Cs2LiAl3F12 (R-3m): calculated and measured properties

Volume. Calculations give 13.64 Å³/atom with r2SCAN, 14.42 Å³/atom with PBE and 13.4 Å³/atom with r2SCAN0. In the lab it is 13.71 Å³/atom (diffraction).